formula & symmetry & system & functional & remark & result & experiment \\
\hline
tetragonal Ba$_{3}$SnTi$_{2}$O$_{9}$ & P4/mmm & at p = 16 GPa & revTPSS & - & calculated lowest direct band-gap energy E$_{dir}$ 2.122 eV & - \\
ordered Sn$_{0.5}$Ge$_{0.5}$Te & - & 2D form & r2SCAN & doubtful & electron affinity 3.51 eV & - \\
trigonal NaGe$_{2}$ & P$\bar{3}$m1 & - & PET-OMat-S (machine-learned potential) & without LO-TO splitting & maximum zone-center phonon frequency (no LO-TO splitting) 238 cm-1 & - \\
Na3HfF8 & Cmcm & - & PBE & - & distance from hafnium to the furthest atom in its first coordination sphere 2.020 Å & - \\
PrFe2GaPb & I4mm & - & SevenNet-l3i5 (machine-learned potential) & not the ground state & mean atomic volume 20.1 Å³/atom & - \\
beta-tellurium trioxide & - & biaxially strained by -3% in the (0001) plane & PBEsol & - & E(ε) − E(0) 10.13 meV per atom; half-trace of the in-plane stress tensor (compression negative) -4.532 GPa & - \\
hexagonal CaZn$_{5}$ & P6/mmm & at the lattice parameters of CaPt$_{5}$ & PBEsol & - & mean density of states in a window of roughly ±0.2 eV centred on E$_{F}$ 0.395 states/eV per atom & - \\
triclinic Li$_{4}$CrMn$_{3}$O$_{8}$ & P$\bar{1}$ & - & r2SCAN & - & net magnetic moment μ 0.06 μB/atom & - \\
tetragonal NaAlTe$_{2}$ & I4/mcm & biaxially strained by -1.5% in the (001) plane & PBE & - & mean atomic volume 29.5 Å³/atom & - \\
orthorhombic W$_{4}$HfSi$_{7}$ & Amm2 & at p = 4 GPa & PBEsol & - & mean density of states in a window of roughly ±0.4 eV centred on E$_{F}$ 0.172 states/eV per atom & - \\
trigonal YGe$_{2}$SbTe$_{5}$ & P3m1 & +2.4% uniaxial strain parallel to [0001] & HSE06@PBE & - & calculated band-gap energy 0.86 eV & - \\
rhombohedral Y$_{3}$ScO$_{6}$ & R3 & biaxially strained by +1% in the (10$\bar{1}$0) plane & PET-OMAD-S (machine-learned potential) & - & mean atomic volume 13.7 Å³/atom & - \\
monoclinic ordered Hg$_{0.25}$Zn$_{0.75}$S & Pm & biaxially strained by +1% in the (010) plane & HSE06@PBE & - & calculated band-gap energy 2.06 eV & - \\
SbOF & Pna21 & - & HSE06@PBE & - & calculated band-gap energy 4.54 eV & - \\
Li2SnN2 & P-3m1 & +2.25% shear strain between [0001] and [1-100] & PBEsol & - & calculated band-gap energy 2.04 eV & - \\
M-yttrium tantalate & C2/c & - & RPBE & doubtful: it includes the strain energy of another functional's geometry & E$_{f}$ -3.09 eV atom⁻¹ & formation enthalpy = -2067 kJ/mol (powder, 298 K, oxide melt solution calorimetry) \\